Simulation summary

Within PET-OMat-S (machine-learned potential), ScNiGa intermetallic in No. 189 (+3% [1$\bar{1}$00] uniaxial strain) is found to have a volume of 16 Å³ per atom.
Within DFT-PBEsol, cadmium zinc titanium selenide (CdZnTiSe$_4$) in No. 82 is found to have a volume of 26 Å³ per atom.
Within SevenNet-0 (machine-learned potential), rubidium magnesium antimonide (RbMg$_4$Sb$_3$) in No. 123 (+0.5% [001] uniaxial strain) is found to have a volume of 32 Å³ per atom.
Within r2SCAN-L, Y12TlSn3 in P4/mmm is found to have a volume of 28 Å³ per atom.
NiCu$_5$Pd$_3$ intermetallic in No. 44 was studied in DFT-PBEsol, where its volume equals 12 Å³ per atom.
Within DFT-r2SCAN, La2WO6 in Pmn21 is found to have a volume of 15 Å³ per atom. In experiments on it, the volume is 15.04 Å³/atom (298 K, diffraction).
Within SevenNet-0 (machine-learned potential), Fe$_9$Co$_2$Ni intermetallic in No. 123 is found to have a volume of 12 Å³ per atom.
Within DFT-PBEsol, Pd2Si3Ge in Pn-3m is found to have a volume of 16 Å³ per atom.